Calculated properties

DFT-r2SCAN run on Cs₃ScCl₆ (No. 225), with the lattice vectors of Rb₃ScCl₆ finished: average nearest-neighbor distance = 2.807 Å, Cs-site bond distance averaged over the first neighbor shell = 3.758 Å
DFT-PBEsol run on Mn₂ZrSnO₆ (No. 146) finished: largest single-site spin moment (m_max) = 4.324 μB
MACE-MPA-0 (machine-learned potential) run on Pt₂CoNiSi₄ (No. 6) finished: lowest optical phonon frequency at Γ (imaginary shown as negative) = 68.18 cm^-1
DFT-r2SCAN run on LiFeMnO₄ (No. 74) finished: net spin moment = 1.11 μB per atom
DFT (LDA) run on ReWS₄ (No. 164), with the lattice vectors of TaWS₄ finished: N(E) within ~0.4 eV of E_F = 0.464 states/eV per atom, largest single-site spin moment (m_max) = 0.001 μB
MACE-MPA-0 (machine-learned potential) run on Sr₂NbSnO₆ (No. 123) (remark: without LO-TO splitting) finished: ω_max(Γ) = 607 cm^-1
Tersoff (force field) run on zinc-blende SiGe, under +3.38% shear between [110] and [001] finished: energy difference ΔE with respect to the unstrained lattice = 5.275 meV atom⁻¹, shearing stress = 2.346 GPa
PET-OMat-S (machine-learned potential) run on B2 MgY (Pm-3m) (remark: without LO-TO splitting) finished: ω_max(Γ) = 220 cm^-1
SevenNet-0 (machine-learned potential) run on TiSiO₄ (No. 3), -1.2% uniaxial deformation along [010] finished: energy difference ΔE with respect to the unstrained lattice = 0.538 meV atom⁻¹, uniaxial normal stress (compression negative) = -0.845 GPa
DFT-PBEsol run on InScN₂ (No. 33) finished: calculated smallest direct gap = 2.177 eV
DFT-PBEsol run on Cd₃SeTe₂ (No. 156), +1% uniaxial deformation along [0001] finished: V/N = 32.4 Å3/atom
DFT-PBE run on SnSi₃O₈ (No. 71), (010) biaxial strain, ε = -3% finished: calculated smallest direct gap = 3.971 eV
DFT (LDA) run on Nb₂W₂Se₅Te₃ (No. 156) finished: N(E) within ~0.4 eV of E_F = 0.431 states/eV per atom
DFT-PBEsol run on Fe₂RuNi₂ (No. 107) finished: V/N = 11.3 Å3/atom
DFT-PBEsol run on YPb₃ (No. 221) finished: V/N = 27.7 Å3/atom [experiment: volume = 28.05 Å³/atom (diffraction)]
DFT-PBEsol run on cubic TiS₂ finished: bulk modulus B_0 = 53 GPa [experiment: TiS2 (P-3m1): bulk modulus = 45.9 GPa (by x-ray diffraction under pressure)]